In the lab, undoped Cd0.8Hg0.2Te (alloy, F-43m) shows a band gap of 1.05 eV (300 K, optical transmission). Neutral hydrogen in an interstitial position in ordered Cd0.8Hg0.2Te [Cm] (30-atom supercell) was studied in HLE17, where its calculated widest DOS gap near the Fermi level E_F equals 0.929 eV and its calculated HOMO-LUMO gap equals 0.000 eV.
Within rev-vdW-DF2, a sheet of PtTeCl2 [P-1] (4 layers) (remark: doubtful) is found to have a hole eff. mass (directional harmonic avg.) of 0.868 m_0.
Hf4Bi3Sb5 [Fmm2] was studied in HSE12s+SOC (remark: doubtful), where its N(E) within ~0.4 eV of E_F equals 0.294 states/eV per atom.
Within GGA-PBEsol, BaCo2F6 [P-31m] is found to have an elastic stiffness constant C44 of 29.74 GPa, a maximum local spin moment of 2.627 μB, a Poisson's ratio (Voigt–Reuss–Hill average) of 0.381, a longitudinal sound speed in the polycrystalline material of 4.508 km/s, a transverse sound velocity v_t of the polycrystalline aggregate of 1.977 km/s and a Debye temperature from elastic constants of 267.9 K.
Sc2CuGa2 [C2/m] was studied in PET-OMat-S (machine-learned potential), where its Voigt–Reuss–Hill shear modulus equals 39.77 GPa, its E_VRH equals 103.1 GPa, its Poisson's ratio (Voigt–Reuss–Hill average) equals 0.296, its longitudinal sound speed in the polycrystalline material equals 5.070 km/s, its transverse sound velocity v_t of the polycrystalline aggregate equals 2.727 km/s and its Debye temperature from elastic constants equals 344.7 K.
Within HSE, YRhPt2 [P4/mmm] is found to have a N(E) within ~0.4 eV of E_F of 0.679 states/eV per atom.
The (10-10) surface of ZrIrAs [P-62m] (5.7 Å film) was studied in GGA-PBEsol (remark: doubtful: the cells may differ in a second way, such as a distortion that only some of them made, so their differences needn't come from the stated change), where its work function Φ equals 3.78 eV.
When In0.5Al0.5P (zincblende random alloy, F-43m) is measured, the smallest direct gap is 2.6 eV (film, low-temperature optical absorption). Within GW (G₀W₀@HSE06), ordered In0.5Al0.5P [Cm] is found to have a calculated VBM–CBM gap of 2.13 eV.
The (11-20) face of copper indium disulfide (CuInS2) [R3m] (9.7-Å-thick slab) was studied in r²SCAN, where its average distance from each atom to its closest neighbor equals 2.312 Å, its film thickness (nucleus to nucleus) equals 8.205 Å and its minimum interatomic distance equals 2.195 Å.
K3Ag2AuAs2 [C2/m] was studied in PBEsol+D3(BJ), where its calculated VBM–CBM gap equals 0.98 eV.
Within r²SCAN, yttrium incorporated on the niobium sublattice in Nb2AlC MAX phase (site fraction 1/16) is found to have a N(E) within ~0.4 eV of E_F of 0.344 states/eV per atom.
Within rMS-RPBEl, the (001) face of YNiAu [P21/c] (13.7-Å-thick slab) (remark: doubtful: it includes the strain energy of another functional's geometry) is found to have a specific surface energy of 1.40 J/m².
Within GGA-PBEsol, the neutral zirconium vacancy (14-fold site) in Zr3Mn2Au [P4/mmm] (24-atom supercell) is found to have a N(E) within ~0.4 eV of E_F of 1.023 states/eV per atom, a spin polarisation in the vicinity of the Fermi level of -30.81 %, a total spin moment m_s of the cell of 5.116 μB and a maximum local spin moment of 0.899 μB.
AgTlSn2Cl6 [P1] was studied in DD-r2SCANH, where its calculated widest DOS gap near the Fermi level E_F equals 4.275 eV and its calculated HOMO-LUMO gap equals 4.275 eV.
Within SCAN+rVV10, a (001) slab of CrIr2 (approximately 8 Å in thickness, {0001}-oriented in the parent hexagonal frame, gold in place of the outermost iridium) is found to have a N(E) within ~0.2 eV of E_F of 0.793 states/eV per atom, a spin polarisation in the vicinity of the Fermi level of 36.63 % and a maximum local spin moment of 3.244 μB.
Indium incorporated on the aluminum sublattice (next to 12 Al) in AuAl7 [Fm-3m] (site fraction 1/56) was studied in SevenNet-0 (machine-learned potential), where its ΔE_sub equals 0.79 eV.
ZnIn2GeO6 [C2/m] was studied in r²SCAN, where its a-axis length equals 9.453 Å, its length of lattice vector b equals 5.374 Å and its lattice constant c equals 5.137 Å.
Within TASK, TaSnSe4 [C2/m] is found to have a N(E) within ~0.2 eV of E_F of 0.373 states/eV per atom.
Within HSE, the neutral oxygen vacancy (next to 1 Zn) in CdZn3SnO6 [R3m] (33-atom supercell, elemental reference states) (remark: doubtful: it includes the strain energy of another functional's geometry) is found to have an energy of formation of 2.92 eV.
Within GGA-PBEsol, a neutral H interstitial in RbBeCl3 [Cmc21] (30-atom cell) is found to have a total spin moment m_s of the cell of 1 μB and a maximum local spin moment of 0.220 μB.
Within r2SCAN+rVV10, ordered PtSe1.8Te0.2 [P1] is found to have an a-axis length of 3.769 Å, a length of lattice vector b of 6.434 Å and a lattice constant c of 14.04 Å.
The (010) surface of ZrTa5C6 [Cmmm] (13.4 Å film) was studied in r²SCAN, where its work function Φ equals 3.62 eV.
Within GGA-PBEsol, the (100) face of BaNi3Ga2 [P-1] (8.2-Å-thick slab) is found to have a work function Φ of 2.98 eV.
Within r²SCAN, the neutral hafnium vacancy in HfAu2 [I4/mmm] (27-atom supercell) is found to have an average outward displacement of the defect's nearest neighbors of -0.022 Å and a maximum change in position of a host atom of 0.055 Å.